Li-Ag-Al compound LiAg2Al in P4/mmm, tetragonal, +1.5% equibiaxial strain in (001); WC; DOS within ~0.2 eV of E_F 0.258 states/eV per atom; mean carrier speed at the Fermi energy 11.94 10⁵ m/s
TaWS4, sheet; WC; DOS within ~0.2 eV of E_F 0.408 states/eV per atom
In4NSb3 in Amm2; LDA; DOS within ~0.2 eV of E_F 0.295 states/eV per atom
fluorite-type PtGa2; LDA; DOS within ~0.2 eV of E_F 0.373 states/eV per atom; mean carrier speed at the Fermi energy 10.71 10⁵ m/s
rocksalt indium phosphide in Fm-3m, cubic; GGA-PBE; DOS within ~0.2 eV of E_F 0.553 states/eV per atom; direction-averaged Drude plasma frequency 6.400 eV; orientationally averaged ρλ figure of merit 10.01 10⁻¹⁶ Ω m²
CuGaSeTe in P4/mmm, tetragonal; PBE+D4; DOS within ~0.2 eV of E_F 0.421 states/eV per atom; mean carrier speed at the Fermi energy 7.370 10⁵ m/s
rhenium hexachloride in R-3, rhombohedral, -2% strain applied along the [0001] axis; rev-vdW-DF2; DOS within ~0.2 eV of E_F 0.616 states/eV per atom; electron spin polarization in an energy window around E_F 68.27 %; maximum spin magnetic moment on a single atom 0.773 μ_B; energy relative to the unstrained structure 1.451 meV/atom; tension-positive uniaxial stress -0.824 GPa
SbAlPAs in R3m, rhombohedral; LDA; DOS within ~0.2 eV of E_F 0.136 states/eV per atom
NbSn3S8, sheet; r²SCAN; DOS within ~0.2 eV of E_F 0.355 states/eV per atom
TeMoO6 in P4/mmm, tetragonal, under 5 GPa; GGA-PBEsol (remark: doubtful); DOS within ~0.2 eV of E_F 0.081 states/eV per atom
NiAgIn in P3m1; LDA; DOS within ~0.2 eV of E_F 0.463 states/eV per atom
Mo-Pd compound Mo3Pd in Pm-3m, cubic; GGA-PBEsol; DOS within ~0.2 eV of E_F 0.827 states/eV per atom; G_H 109.1 GPa; Hill Young's modulus E_H 288.1 GPa; elastic stiffness c11 344.8 GPa; elastic stiffness c12 229.2 GPa; elastic stiffness c44 166.6 GPa
VAl in P4/mmm; WC; DOS within ~0.2 eV of E_F 0.723 states/eV per atom; mean carrier speed at the Fermi energy 3.576 10⁵ m/s
FeYAsS in P4/nmm; GGA-PBE; DOS within ~0.2 eV of E_F 0.570 states/eV per atom; electron spin polarization in an energy window around E_F -52.30 %; maximum spin magnetic moment on a single atom 1.871 μ_B
D03 triiron silicide, under 5 GPa; GGA-PBE; DOS within ~0.2 eV of E_F 0.771 states/eV per atom; mean carrier speed at the Fermi energy 2.439 10⁵ m/s; electron spin polarization in an energy window around E_F -4.31 %; maximum spin magnetic moment on a single atom 2.481 μ_B; direction-averaged Drude plasma frequency 3.922 eV; orientationally averaged ρλ figure of merit 10.22 10⁻¹⁶ Ω m² [experimental value: Fe3Si (Fm-3m) at ambient pressure: ordered moment = 2.4 μB (for Fe)]
Zr-Ag compound Zr2Ag in I4/mmm, tetragonal; LDA; DOS within ~0.2 eV of E_F 0.663 states/eV per atom; mean carrier speed at the Fermi energy 4.094 10⁵ m/s